Calculated properties

We ran PET-MAD-S 1.6 (machine-learned potential) on KSnPBr2 (P-6m2) and found that its volume is 31.8 Å³ per atom.
We ran PBE+D3(BJ) on ZnCl2 (R-3m) (at 1 GPa) and found that its volume is 20.4 Å³ per atom. When ZnCl2 (P21/c) at ambient pressure is measured, the volume is 25.10 Å³/atom (diffraction).
We ran DFT-PBE on Ni2Zn2BiAs (P4mm) and found that its volume is 16.1 Å³ per atom.
We ran DFT-PBE on YAl2N3 (P-3m1) and found that its volume is 10.5 Å³ per atom.
We ran DFT-PBE on Mg2TiGeO6 (R3) ((0001) biaxial strain, ε = +1%) and found that its volume is 10.4 Å³ per atom.
When ZnHgSeTe (R3m) is calculated with DFT-PBEsol, the volume is 28.3 Å³ per atom.
When MnNi4Co5 (P3m1) (-3% uniaxial strain parallel to [1-100]) is calculated with PET-OMat-S (machine-learned potential), the volume is 10.6 Å³ per atom.
When HfWO4 (Pmn2_1) ((001) biaxial strain, ε = +2.4%) is calculated with WC, the volume is 12.0 Å³ per atom.
When PbGeSi (P3m1) is calculated with RPBE, the volume is 29.8 Å³ per atom.
We ran DFT-PBEsol on W2Mn3Si (P63/mmc) (-2.4% uniaxial strain along [0001]) and found that its volume is 12.2 Å³ per atom.
We ran DFT-r2SCAN on NaCu7O4 (C2/m) and found that its volume is 13.5 Å³ per atom.
We ran DFT-PBEsol on TaTi4C5 (R-3m) (+3% uniaxial strain parallel to [0001]) and found that its volume is 10.3 Å³ per atom.
We ran DFT-PBE on fluorite calcium difluoride (+0.5% uniaxial strain parallel to [001]) and found that its volume is 14.0 Å³ per atom. When unstrained CaF2 (Fm-3m) is measured, the volume is 13.59 Å³/atom (298 K, diffraction).
When Li2Pt7Pd7 (Cm) is calculated with PET-OMat-S (machine-learned potential), the volume is 15.0 Å³ per atom.
When L12 Pt3Fe is calculated with EAM (force field) (remark: not the ground state), the volume is 13.9 Å³ per atom. Measurements on it find a volume of 14.42 Å³/atom (diffraction).
We ran DFT-PBE on ReMoO6 (P4/mmm) ((001) biaxial strain, ε = -1%) and found that its volume is 13.5 Å³ per atom.